Simulation summary

r²SCAN run on GdPt4Hg (F-43m) finished: ρ = 17.26 g/cc, energy relative to competing phases = -86 meV atom⁻¹, cohesion energy = 5.35 eV atom⁻¹, N(E_F) = 0.31 per eV per atom
GGA-PBE run on rutile HfO2 finished: formation energy = -3.43 eV atom⁻¹; vs measured: HfO2 (P21/c): formation enthalpy = -1145 kJ/mol (298 K, Barin thermochemical tables)
r²SCAN run on Mn1 Na1 S2 (C2/m, no. 12) finished: max. atomic moment = 3.63 μB, μ_0M = 0.00 T, FM stabilisation energy against the most favourable competing order = -59 meV per magnetic atom
HSE06 run on Au1 Hg2 Pb2 Rb3 (C2/m, no. 12) finished: computed electronic band gap = 0.32 eV
r²SCAN run on B4 Cr1 Mo1 (R-3m, no. 166), NSP calculation finished: ρ = 6.13 g/cc, cohesion energy = 5.98 eV atom⁻¹, N(E_F) = 0.396 per eV per atom
HSE06 run on Br2 Mg1 Pt1 Te2 (P3m1, no. 156) finished: computed minimum vertical gap between the valence and conduction bands = 1.65 eV
r²SCAN run on La2 O6 Ti1 Zn1 (I4/m, no. 87) finished: magnetic moment = 0.00 μB per atom
r²SCAN run on Ag2 Lu1 Si2 (I4/mmm, no. 139) finished: G-modulus = 52 GPa, E = 136 GPa
r2SCAN+rVV10 run on As2 Po1 Te2 (Pnma, no. 62) finished: O2 mass uptake (step 1) = 7.8 %
r2SCAN+U run on Cd1 Cr1 O3 (Pnma, no. 62) finished: computed minimum vertical gap between the valence and conduction bands = 0.62 eV
r²SCAN run on Mg1 O4 Si1 Sr1 (Pnma, no. 62) finished: atomic volume = 12.2 Å3/atom
HSE06 with spin-orbit coupling run on cubic K2PtBr6 (Fm-3m) finished: minimum direct gap minus fundamental gap from HSE06 with spin-orbit coupling = 0.10 eV, decrease in the HSE06 bandgap on including SOC = 0.04 eV
r²SCAN run on Cu1 Sc1 Si1 (P63/mmc, no. 194) finished: G-modulus = 71 GPa, E = 175 GPa
r²SCAN run on Mn1 Os2 Sn1 (Fm-3m, no. 225) finished: atomic volume = 15.1 Å3/atom
HSE06 run on F6 Lu1 Y1 (P-6, no. 174) finished: computed minimum vertical gap between the valence and conduction bands = 10.60 eV, ρ = 5.95 g/cc
r2SCAN+U run on FeSnO2F2 (Cmmm) finished: atomic volume = 12.3 Å3/atom
r2SCAN+rVV10 run on As1 Tl1 (P21/c, no. 14) finished: ρ = 8.33 g/cc, energy relative to competing phases = 26 meV atom⁻¹, cohesion energy = 2.70 eV atom⁻¹, N(E_F) = 0.03 per eV per atom
r2SCAN+rVV10 run on Li1 Mn1 P1 (Imma, no. 74) finished: ρ = 3.22 g/cc, energy relative to competing phases = 24 meV atom⁻¹, cohesion energy = 3.61 eV atom⁻¹; vs measured: Li1 Mn1 P1 (Li1 Mn1 P1 type, P4/nmm): density = 3.05 g/cm³ (measured density)
r²SCAN run on HfMnH3 (Cmcm) finished: ρ = 9.93 g/cc, cohesion energy = 3.60 eV atom⁻¹, N(E_F) = 0.14 per eV per atom
G0W0 from r2SCAN run on Rb3YF6 (I4/m) finished: G0W0-corrected r2SCAN minimum direct band gap = 10.35 eV, direct QP gap minus fundamental QP gap (G_0W_0 from r2SCAN) = 0.14 eV
HSE06 run on Au1 K2 Sb1 (Cmcm, no. 63) finished: computed electronic band gap = 1.47 eV
GGA-PBE run on CoScTe (F-43m) finished: magnetic moment = 0.00 μB per atom
r²SCAN run on Co3Ni (P63/mmc) finished: atomic volume = 10.6 Å3/atom
GGA-PBE run on Co5 P3 Pr1 (Cmcm, no. 63) finished: G-modulus = 97 GPa, E = 249 GPa